2H delafossite AlCuO2, -2.4% biaxial strain in the (0001) plane
functional: DFT (r2SCAN)
volume: 9 Å³ per atom
experiment: unstrained AlCuO2 (P63/mmc): volume 9.99 Å³/atom (diffraction)

Zn4CdS5 (R3m)
functional: MS2
calculated band gap: 2.0 eV
experiment: Zn4CdS5 (alloy, F-43m): band gap 3.25 eV (film, 190 nm, optical absorption)

FeIn2F4 (I4/mmm)
functional: hybrid DFT (HSE06)
net magnetic moment: 0.6 μB per atom

PtKRbI6 (F-43m), +0.75% uniaxial strain along [111]
functional: DFT-PBEsol
remark: doubtful: the gap is so narrow that the bands may be inverted
hole mass (harmonic mean over directions): 0.723 m_e

Mn2SrO3 (Cmmm)
functional: CHGNet 0.3.0 (machine-learned potential)
volume: 15 Å³ per atom

SnMn2NiO6 (R3), +1.5% biaxial strain in the (0001) plane
functional: DFT-PBE
volume: 11 Å³ per atom

In4Sb3P (P-43m)
functional: PET-OMAD-S (machine-learned potential)
volume: 32 Å³ per atom

BiScSe2Te, sheet
functional: hybrid DFT (HSE06)
electron affinity: 4.8 eV